DFT results

Hg2Zn2O2(SO4)2·H2O [Pbcm] / HSE / calculated least direct gap: 4.11 eV / calculated band gap with spin-orbit coupling: 3.92 eV / calculated least direct gap with spin-orbit coupling: 4.08 eV
Ag2TeSeS2 [Cc] / r²SCAN / calculated least direct gap: 1.26 eV / calculated band gap with spin-orbit coupling: 1.22 eV
Ag3 Br4 H1 [P2_1] / HSE / calculated least direct gap: 2.50 eV / calculated band gap with spin-orbit coupling: 2.30 eV
Hg1 O6 Se2 Sr1 [R-3] / HSE / calculated least direct gap: 3.82 eV / calculated band gap with spin-orbit coupling: 3.59 eV / calculated least direct gap with spin-orbit coupling: 3.82 eV
LiYSe2 [R-3m] / HSE / calculated least direct gap: 3.66 eV / calculated band gap with spin-orbit coupling: 2.28 eV / calculated least direct gap with spin-orbit coupling: 3.57 eV
Cs4 O5 Sb2 [Cm] / HSE / calculated least direct gap: 3.80 eV / calculated band gap with spin-orbit coupling: 3.79 eV / calculated least direct gap with spin-orbit coupling: 3.79 eV
Ca1 Cl6 Zr1 [P-31c] / r²SCAN+rVV10 / calculated least direct gap: 4.00 eV
C30H30N2O16Y2 [P-1] / HSE / calculated least direct gap: 4.39 eV / calculated band gap with spin-orbit coupling: 4.39 eV
cubic LiI / HSE / calculated least direct gap: 5.39 eV / calculated band gap with spin-orbit coupling: 4.94 eV / calculated least direct gap with spin-orbit coupling: 5.01 eV; vs experiment: optical gap = 5.94 eV (lowest exciton peak), band gap = 6.1 eV (rock salt, mostly low-temperature values)
C10H4BrFO3 [P2_12_12_1] / r²SCAN+rVV10 / calculated least direct gap: 3.04 eV
HoGaO3 [Pnma] / HSE (remark: 4f levels left out) / calculated least direct gap: 5.81 eV
Li2BaAsH [Cmcm] / r²SCAN / calculated least direct gap: 1.51 eV